Q: What does vdW-DF give for Cs2MnF4 (I4/mmm)?
A: The magnetization M is 0.71 Bohr magnetons per atom.

Q: What does HSE06+D3(BJ) give for laitakarite (Bi4Se3) ((10-10)-plane biaxial strain: +2%)?
A: The theoretical band gap Eg is 0.00 eV.

Task: estimate the PET-MAD-S 1.6 (machine-learned potential) result for Ta7NbC4 (Pm).
Answer: average volume per atom 13.8 Å^3/atom

Task: estimate the r2SCAN result for VMnFeGa (No. 216) (remark: doubtful).
Answer: average volume per atom 13.3 Å^3/atom

Q: What does r2SCAN give for copper cadmium tin selenide (Cu2CdSnSe4) (No. 25) (shear strain of +4.5% between the [001] and [010] directions)?
A: The theoretical band gap Eg is 0.00 eV.
In experiments on unstrained Cu2CdSnSe4 (tetragonal, I-42m), the band gap is 0.96 eV.

Q: What does BEEF-vdW give for ordered Hf0.75Zr0.25P (No. 156)?
A: The average volume per atom is 18.2 Å^3/atom.

Q: What does SCAN give for MoCr4Al (F-43m) (+1.5% uniaxial strain along [110], other dimensions held)?
A: The electronic DOS in a window of about ±0.2 eV centered on the Fermi energy is 0.549 states/eV per atom.

Task: estimate the MACE-MPA-0 (machine-learned potential) result for Ti2Pd5Cu (I4/mmm).
Answer: bulk modulus B 178 GPa

Task: estimate the r2SCAN result for Ta2Nb9 (No. 12) (+3% [001] uniaxial strain).
Answer: average volume per atom 18.1 Å^3/atom

Q: What does rVV10 give for C7H7BrN2O (P-1)?
A: The heat of formation is -0.27 eV atom⁻¹.

Q: What does LDA give for C14H8Se2 (No. 14) (+2% biaxial (100) strain at constant perpendicular cell length)?
A: The me* is 2.25 mₑ.

Q: What does r2SCAN give for Sc2InTe (No. 166)?
A: The bulk modulus B is 63 GPa.

Task: estimate the TASK result for Rb2SI4 (I4/mmm).
Answer: theoretical direct band gap 2.293 eV

Task: estimate the r2SCAN result for B1 columbium carbide (remark: without LO-TO splitting).
Answer: maximum zone-center phonon frequency (no LO-TO splitting) 511 cm⁻¹
In experiments on NbC (Fm-3m), the zone-centre TO phonon is 17 THz (zone-centre optical mode, TO and LO not distinguished).

Task: estimate the PET-OMat-S (machine-learned potential) result for TaIr7 (Fm-3m).
Answer: average volume per atom 14.8 Å^3/atom

Task: estimate the HSE06 result for wurtzite indium monophosphide ((10-10)-plane biaxial strain: -2.4%).
Answer: average volume per atom 24.9 Å^3/atom
Experiment gives unstrained InP (F-43m) a volume of 25.41 Å³/atom (diffraction).